Calculated properties

Crystal	Space group	Case	Method	Remark	Result	experiment
ScInN2	Pmmn	at 6 GPa	PET-OMAD-S (machine-learned potential)	-	orientation-averaged phonon thermal conductivity at 300 K 13.66 W m⁻¹ K⁻¹; average κL at 300 K (isotopically pure) 13.67 W m⁻¹ K⁻¹	-
magnesium calcium sulfide MgCaS2	R-3m	-	PET-OMat-S (machine-learned potential)	-	orientation-averaged phonon thermal conductivity at 300 K 8.428 W m⁻¹ K⁻¹; lattice thermal conductivity perpendicular to the c axis at 300 K 7.931 W m⁻¹ K⁻¹; κL along the c axis at 300 K 9.424 W m⁻¹ K⁻¹; average κL at 300 K (isotopically pure) 8.724 W m⁻¹ K⁻¹	-
MgZnSSe	P63mc	P = 4 GPa	r2SCAN	-	orientation-averaged phonon thermal conductivity at 300 K 13.05 W m⁻¹ K⁻¹; lattice thermal conductivity perpendicular to the c axis at 300 K 14.99 W m⁻¹ K⁻¹; κL along the c axis at 300 K 9.173 W m⁻¹ K⁻¹; average κL at 300 K (isotopically pure) 13.64 W m⁻¹ K⁻¹	-
AlBN2	Pmc21	P = 6 GPa	PET-OMat-S (machine-learned potential)	-	orientation-averaged phonon thermal conductivity at 300 K 71.84 W m⁻¹ K⁻¹; average κL at 300 K (isotopically pure) 73.01 W m⁻¹ K⁻¹	-
zinc-blende CdTe	F-43m	+3% uniaxial strain along [001]	PET-OMat-S (machine-learned potential)	-	orientation-averaged phonon thermal conductivity at 300 K 5.747 W m⁻¹ K⁻¹; lattice thermal conductivity perpendicular to the c axis at 300 K 5.665 W m⁻¹ K⁻¹; κL along the c axis at 300 K 5.912 W m⁻¹ K⁻¹; average κL at 300 K (isotopically pure) 5.844 W m⁻¹ K⁻¹	unstrained CdTe (F-43m): thermal conductivity = 0.06 W/(cm K), or 6 W/(m K) (298 K, approximate value); unstrained CdTe (sphalerite, F-43m): thermal conductivity = 5.85 W/(m K) (300 K); unstrained CdTe (zincblende, F-43m): thermal conductivity = 0.06 W/(cm K)
Al2B3N5	R3m	-0.75% biaxial strain in the (0001) plane	PET-MAD-S 1.6 (machine-learned potential)	-	orientation-averaged phonon thermal conductivity at 300 K 106.6 W m⁻¹ K⁻¹; lattice thermal conductivity perpendicular to the c axis at 300 K 131.3 W m⁻¹ K⁻¹; κL along the c axis at 300 K 57.17 W m⁻¹ K⁻¹; average κL at 300 K (isotopically pure) 111.7 W m⁻¹ K⁻¹	-
magnesium mercury zinc sulfide Mg2Hg2ZnS5	R3m	-	r2SCAN	doubtful	orientation-averaged phonon thermal conductivity at 300 K 2.385 W m⁻¹ K⁻¹; lattice thermal conductivity perpendicular to the c axis at 300 K 3.174 W m⁻¹ K⁻¹; κL along the c axis at 300 K 0.808 W m⁻¹ K⁻¹; average κL at 300 K (isotopically pure) 2.436 W m⁻¹ K⁻¹	-
Cu2GeO2	C2/c	-	PBEsol	doubtful	orientation-averaged phonon thermal conductivity at 300 K 1.583 W m⁻¹ K⁻¹; average κL at 300 K (isotopically pure) 1.589 W m⁻¹ K⁻¹	-
zinc cadmium selenide Zn5CdSe6	P31m	-	PET-OMat-S (machine-learned potential)	-	orientation-averaged phonon thermal conductivity at 300 K 7.186 W m⁻¹ K⁻¹; lattice thermal conductivity perpendicular to the c axis at 300 K 6.969 W m⁻¹ K⁻¹; κL along the c axis at 300 K 7.619 W m⁻¹ K⁻¹; average κL at 300 K (isotopically pure) 7.387 W m⁻¹ K⁻¹	Zn5CdSe6 (alloy, F-43m): thermal conductivity = 3.946 W/(m K) (295 K, photopyroelectric diffusivity and effusivity)
2H-CuAlO2	P63/mmc	+2% biaxial strain in the (11-20) plane	PET-OMat-S (machine-learned potential)	-	orientation-averaged phonon thermal conductivity at 300 K 33.86 W m⁻¹ K⁻¹; lattice thermal conductivity perpendicular to the c axis at 300 K 32.08 W m⁻¹ K⁻¹; κL along the c axis at 300 K 37.43 W m⁻¹ K⁻¹; average κL at 300 K (isotopically pure) 34.27 W m⁻¹ K⁻¹	unstrained CuAlO2 (delafossite, R-3m): thermal conductivity = 3.5 W/(m K) (298 K, bulk material), thermal conductivity = 3.5 W/(m K) (298 K)
ordered Mg0.75Zn0.25O	Cmmm	P = 6 GPa	PET-MAD-S 1.6 (machine-learned potential)	-	orientation-averaged phonon thermal conductivity at 300 K 23.72 W m⁻¹ K⁻¹; average κL at 300 K (isotopically pure) 25.11 W m⁻¹ K⁻¹	-
ZnHgTe2	P3m1	-	PET-OMAD-S (machine-learned potential)	-	orientation-averaged phonon thermal conductivity at 300 K 1.196 W m⁻¹ K⁻¹; lattice thermal conductivity perpendicular to the c axis at 300 K 1.384 W m⁻¹ K⁻¹; κL along the c axis at 300 K 0.820 W m⁻¹ K⁻¹; average κL at 300 K (isotopically pure) 1.203 W m⁻¹ K⁻¹	-
AlBP2	Pmc21	-	PBEsol	-	orientation-averaged phonon thermal conductivity at 300 K 79.98 W m⁻¹ K⁻¹; average κL at 300 K (isotopically pure) 80.91 W m⁻¹ K⁻¹	-
magnesium telluride MgTe	F-43m	-	PBEsol	-	orientation-averaged phonon thermal conductivity at 300 K 11.02 W m⁻¹ K⁻¹; average κL at 300 K (isotopically pure) 11.37 W m⁻¹ K⁻¹	-
cubic diamond (C)	-	uniaxial strain ε = -1.5% along [110]	PET-OMat-S (machine-learned potential)	-	orientation-averaged phonon thermal conductivity at 300 K 2326 W m⁻¹ K⁻¹; average κL at 300 K (isotopically pure) 3278 W m⁻¹ K⁻¹	unstrained C (diamond, Fd-3m): thermal conductivity = 2000 W/(m K)
Sc2InAlN4	R-3m	-0.75% biaxial strain in the (0001) plane	PET-OMAD-S (machine-learned potential)	-	orientation-averaged phonon thermal conductivity at 300 K 10.07 W m⁻¹ K⁻¹; lattice thermal conductivity perpendicular to the c axis at 300 K 12.12 W m⁻¹ K⁻¹; κL along the c axis at 300 K 5.968 W m⁻¹ K⁻¹; average κL at 300 K (isotopically pure) 10.08 W m⁻¹ K⁻¹	-
MgZrN2	R-3m	at 10 GPa	PET-OMat-S (machine-learned potential)	-	orientation-averaged phonon thermal conductivity at 300 K 22.79 W m⁻¹ K⁻¹; lattice thermal conductivity perpendicular to the c axis at 300 K 25.06 W m⁻¹ K⁻¹; κL along the c axis at 300 K 18.24 W m⁻¹ K⁻¹; average κL at 300 K (isotopically pure) 23.91 W m⁻¹ K⁻¹	-
lautite (CuAsS)	-	-	PET-OMAD-S (machine-learned potential)	-	orientation-averaged phonon thermal conductivity at 300 K 6.174 W m⁻¹ K⁻¹; average κL at 300 K (isotopically pure) 6.205 W m⁻¹ K⁻¹	-
hexagonal ZnTe	P63mc	sheared by +3.38% between the [1-100] and [11-20] axes	r2SCAN	-	orientation-averaged phonon thermal conductivity at 300 K 14.72 W m⁻¹ K⁻¹; lattice thermal conductivity perpendicular to the c axis at 300 K 14.99 W m⁻¹ K⁻¹; κL along the c axis at 300 K 14.17 W m⁻¹ K⁻¹; average κL at 300 K (isotopically pure) 15.28 W m⁻¹ K⁻¹	unstrained ZnTe (F-43m): thermal conductivity = 0.18 W/(cm K) (300 K, lattice part), thermal conductivity = 18 W/(m K) (300 K)
Al2BP2As	I-4m2	uniaxial strain ε = +1% along [100]	PET-OMat-S (machine-learned potential)	-	orientation-averaged phonon thermal conductivity at 300 K 23.88 W m⁻¹ K⁻¹; lattice thermal conductivity perpendicular to the c axis at 300 K 27.97 W m⁻¹ K⁻¹; average κL at 300 K (isotopically pure) 23.99 W m⁻¹ K⁻¹	-
sodium gold arsenide Na2AuAs	Cmcm	-	PET-MAD-S 1.6 (machine-learned potential)	-	orientation-averaged phonon thermal conductivity at 300 K 1.009 W m⁻¹ K⁻¹; average κL at 300 K (isotopically pure) 1.009 W m⁻¹ K⁻¹	-
GaAl2P2As	I-4m2	uniaxial strain ε = +4.5% along [110]	PET-MAD-S 1.6 (machine-learned potential)	-	orientation-averaged phonon thermal conductivity at 300 K 41.85 W m⁻¹ K⁻¹; lattice thermal conductivity perpendicular to the c axis at 300 K 48.80 W m⁻¹ K⁻¹; average κL at 300 K (isotopically pure) 42.95 W m⁻¹ K⁻¹	-
lithium barium phosphide LiBaP	P63/mmc	-	PET-MAD-S 1.6 (machine-learned potential)	-	orientation-averaged phonon thermal conductivity at 300 K 3.627 W m⁻¹ K⁻¹; lattice thermal conductivity perpendicular to the c axis at 300 K 3.530 W m⁻¹ K⁻¹; κL along the c axis at 300 K 3.821 W m⁻¹ K⁻¹; average κL at 300 K (isotopically pure) 3.651 W m⁻¹ K⁻¹	-
CaMg2Sb2	P-3m1	-	r2SCAN	-	orientation-averaged phonon thermal conductivity at 300 K 5.490 W m⁻¹ K⁻¹; lattice thermal conductivity perpendicular to the c axis at 300 K 5.739 W m⁻¹ K⁻¹; κL along the c axis at 300 K 4.992 W m⁻¹ K⁻¹; average κL at 300 K (isotopically pure) 5.566 W m⁻¹ K⁻¹	thermal conductivity = 4.55 W/(m K) (polycrystal, 295 K, laser flash)
cesium platinum selenide CsPt2Se3	R-3m	-	PET-OMat-S (machine-learned potential)	-	orientation-averaged phonon thermal conductivity at 300 K 1.420 W m⁻¹ K⁻¹; lattice thermal conductivity perpendicular to the c axis at 300 K 1.998 W m⁻¹ K⁻¹; κL along the c axis at 300 K 0.265 W m⁻¹ K⁻¹; average κL at 300 K (isotopically pure) 1.474 W m⁻¹ K⁻¹	-
Cd3Se2Te	Pmm2	-	PET-OMat-S (machine-learned potential)	-	orientation-averaged phonon thermal conductivity at 300 K 3.908 W m⁻¹ K⁻¹; average κL at 300 K (isotopically pure) 3.951 W m⁻¹ K⁻¹	-
Ga4N3P	P-43m	-	PET-OMAD-S (machine-learned potential)	-	orientation-averaged phonon thermal conductivity at 300 K 48.57 W m⁻¹ K⁻¹; average κL at 300 K (isotopically pure) 51.27 W m⁻¹ K⁻¹	-
cadmium zinc telluride CdZn2Te3	P3m1	-	PET-OMat-S+D3(BJ) (machine-learned potential)	-	orientation-averaged phonon thermal conductivity at 300 K 3.284 W m⁻¹ K⁻¹; lattice thermal conductivity perpendicular to the c axis at 300 K 3.630 W m⁻¹ K⁻¹; κL along the c axis at 300 K 2.594 W m⁻¹ K⁻¹; average κL at 300 K (isotopically pure) 3.340 W m⁻¹ K⁻¹	-
ordered Ga0.25Al0.75N	C2/m	-	PET-OMat-S (machine-learned potential)	-	orientation-averaged phonon thermal conductivity at 300 K 18.69 W m⁻¹ K⁻¹; average κL at 300 K (isotopically pure) 18.79 W m⁻¹ K⁻¹	-
wurtzite ZnS	-	uniaxial strain ε = +2.25% along [1-100]	PET-OMat-S (machine-learned potential)	-	orientation-averaged phonon thermal conductivity at 300 K 28.09 W m⁻¹ K⁻¹; lattice thermal conductivity perpendicular to the c axis at 300 K 28.31 W m⁻¹ K⁻¹; κL along the c axis at 300 K 27.64 W m⁻¹ K⁻¹; average κL at 300 K (isotopically pure) 30.13 W m⁻¹ K⁻¹	unstrained ZnS (phase not stated): thermal conductivity = 27 W/(m K) (polycrystal, CVD, multispectral grade); unstrained ZnS (wurtzite, P63mc): thermal conductivity = 27 W/(m K) (in the basal plane); unstrained ZnS (zincblende, F-43m): thermal conductivity = 0.264 W/(cm K), or 26.4 W/(m K) (273 K)
InGaN2	R-3m	at 1.5 GPa	PET-MAD-S 1.6 (machine-learned potential)	-	orientation-averaged phonon thermal conductivity at 300 K 6.543 W m⁻¹ K⁻¹; lattice thermal conductivity perpendicular to the c axis at 300 K 6.229 W m⁻¹ K⁻¹; κL along the c axis at 300 K 7.171 W m⁻¹ K⁻¹; average κL at 300 K (isotopically pure) 6.556 W m⁻¹ K⁻¹	-
ordered Mg0.75Hg0.25Se	P-43m	+0.8% isotropic strain within the (111) plane	PET-MAD-S 1.6 (machine-learned potential)	-	orientation-averaged phonon thermal conductivity at 300 K 3.474 W m⁻¹ K⁻¹; lattice thermal conductivity perpendicular to the c axis at 300 K 3.446 W m⁻¹ K⁻¹; κL along the c axis at 300 K 3.528 W m⁻¹ K⁻¹; average κL at 300 K (isotopically pure) 3.574 W m⁻¹ K⁻¹	-